Computed values

Q: What does rSCAN give for Al₅Nb₃ [Pmmm]?
A: The electronic density of states near the Fermi level (within about 0.2 eV) is 0.464 states/eV per atom.

Q: What does GW (G0W0@PBE) give for rocksalt FNa?
A: The theoretical Eg (direct) is 10.88 eV.
As measured, FNa (Fm-3m) has a band gap of 11.5 eV (approximate).

Q: What does PET-MAD-S 1.6 (machine-learned potential) give for GaGeTa₃V₃ [R3]?
A: The C44 is 74.57 GPa, the VRH Poisson's ratio is 0.317, the polycrystalline P-wave velocity is 4.741 km s⁻¹, the transverse acoustic velocity vT in polycrystalline form is 2.455 km s⁻¹ and the θD^el is 329.6 K.

Task: estimate the SCAN result for Hf2TiMoSi4 [Pmmm] (at 16 GPa).
Answer: electronic density of states near the Fermi level (within about 0.2 eV) 0.491 states/eV per atom

Q: What does PET-MAD-S 1.6 (machine-learned potential) give for CdCu4S5 [R3m] (remark: without LO-TO splitting)?
A: The highest Γ-point phonon frequency is 330 cm^-1.

Q: What does revPBE give for y-O₇Si₂Y₂?
A: The electron effective mass m* is 0.49 mₑ.

Q: What does r2SCAN meta-GGA give for AlGa2P3 [P3m1]?
A: The density is 3.533 g/cm^3, the ⟨dNN⟩ is 2.361 Å, the cell length a is 3.860 Å, the cell length c is 9.450 Å and the mean P-site bond distance (CN = 4) is 2.363 Å.

Task: estimate the vdW-DF-cx result for NbO₈Ti₂W [Immm] (uniaxial ε_[100] = +4.5%, ε⊥ = 0).
Answer: electronic density of states near the Fermi level (within about 0.4 eV) 0.625 states/eV per atom, E_strain 25.78 meV/atom and uniaxial stress (tension positive) 15.42 GPa

Q: What does GW (G0W0@LDA) give for HINaRb [P4mm] (-1% [001] uniaxial strain)?
A: The theoretical bandgap is 5.3 eV.

Task: estimate the PBE+D3(BJ) result for Ga₃InSe₃Te [P3m1] (+0.75% biaxial strain parallel to (0001)).
Answer: mean atomic volume 27 Å^3/atom

Task: estimate the PBE0@PBE result for Al2S3 [Cc].
Answer: theoretical Eg (direct) 4.782 eV
Experiment gives Al2S3 (P61) a band gap of 4.1 eV.

Q: What does DFT (PBEsol) give for CHfMoN [P6̄] (at 4 gigapascals)?
A: The mean atomic volume is 11 Å^3/atom.

Q: What does PBE+U give for F₆NaNi₃O₂ [P2₁/c]?
A: The highest spin moment of any atom is 1.790 Bohr magnetons.

Task: estimate the GFN1-xTB (tight binding) result for Co₂NiSi₆ [P3̄m1] (-0.5% biaxial strain parallel to (0001)).
Answer: mean atomic volume 14 Å^3/atom

Task: estimate the DFT-LDA result for NiFe [C2/m] (-0.75% biaxial strain in the (001) plane).
Answer: net magnetic moment μ 1.6 μ_B/atom
In experiments on unstrained Fe0.5Ni0.5 (alloy, Fm-3m), the saturation moment per atom is 1.56 μB (single crystal, 300 K, disordered, volume magnetization).

Task: estimate the DFT (PBEsol) result for Cd₆S₃Se₂Te [Cm] (+0.8% [010] uniaxial strain).
Answer: mean atomic volume 27 Å^3/atom

Q: What does DFT (PBEsol) give for AuInSe₂ [P3m1]?
A: The mean atomic volume is 27 Å^3/atom.

Task: estimate the MS2 result for Al₃CoIrPt [P4mm] (remark: doubtful: the average over energy may be far from the value at the Fermi level itself, and can even change the other way).
Answer: electronic density of states near the Fermi level (within about 0.2 eV) 0.301 states/eV per atom

Q: What does DFT-LDA give for Mg₂O₃Zn [P3̄m1] (+1% [0001] uniaxial strain) (remark: without LO-TO splitting)?
A: The highest Γ-point phonon frequency is 631 cm^-1.

Q: What does r2SCAN meta-GGA give for AgF₄K₂ [C2/m] (remark: doubtful: it includes the strain energy of another functional's geometry)?
A: The formation enthalpy is -2.2 eV atom⁻¹.

Task: estimate the DFT (PBEsol) result for NaS₂Yb [R3̄m] (in the NaYbSe₂ lattice) (remark: 4f levels left out).
Answer: theoretical Eg (direct) 3.241 eV

Task: estimate the DFT (PBEsol) result for a two-dimensional structure of Br₃Ti (+0.75% uniaxial strain along the shortest lattice vector).
Answer: WF 4.9 eV

Q: What does PET-OMAD-S (machine-learned potential) give for CNbTa [P3m1] (-1.5% [0001] uniaxial strain)?
A: The E_strain is 3.026 meV/atom and the uniaxial stress (tension positive) is -4.710 GPa.

Task: estimate the DFT-LDA result for Br₂F₂Sn [Cmmm] (+1.2% biaxial strain parallel to (010)) (remark: doubtful).
Answer: hole conductivity effective mass (directional harmonic mean) 1.754 mₑ

Task: estimate the r2SCAN meta-GGA result for NiTiO3 [R3c] (+2% biaxial strain in the (0001) plane).
Answer: out-of-plane strain ε⊥ for the (0001) orientation -1.843 %

Task: estimate the DFT (PBEsol) result for Nb₂O₉Pb₃Zr [P4/mmm] (+1% biaxial strain parallel to (001)).
Answer: electronic density of states near the Fermi level (within about 0.4 eV) 0.306 states/eV per atom, E_strain 2.855 meV/atom and average in-plane stress (tensile positive) 3.653 GPa

Task: estimate the HSEsol result for Cl₂Co [P3̄m1].
Answer: theoretical bandgap 3.8 eV
In the lab, Cl2Co (R-3m) shows an optical gap of 3.35 eV (single crystal, charge-transfer absorption edge).

Task: estimate the r2SCAN+D3(BJ) result for InB3N3P [P3m1].
Answer: density 3.451 g/cm^3, ⟨dNN⟩ 1.770 Å, cell length a 2.782 Å, cell length c 15.82 Å and mean In-site bond distance (CN = 3) 2.152 Å

Task: estimate the PET-OMAD-S (machine-learned potential) result for CdHg3S2Se2 [P3m1].
Answer: B0 53 GPa

Task: estimate the DFT (PBE) result for Ti3PtSi4 [Pm] (+1.5% biaxial strain in the (010) plane).
Answer: cell length a 5.031 Å, b 3.684 Å, cell length c 6.555 Å, density 6.167 g/cm^3, ⟨dNN⟩ 2.489 Å and shortest Pt–neighbor distance in the first coordination shell 2.467 Å

Task: estimate the DFT (PBEsol) result for hexagonal diamond Sn [P63/mmc].
Answer: min. optical phonon freq. at Γ (imag. as negative) 24.67 cm^-1

Task: estimate the DFT (PBE) result for Ni3Au3Sn2 [R-3m].
Answer: mean atomic volume 17 Å^3/atom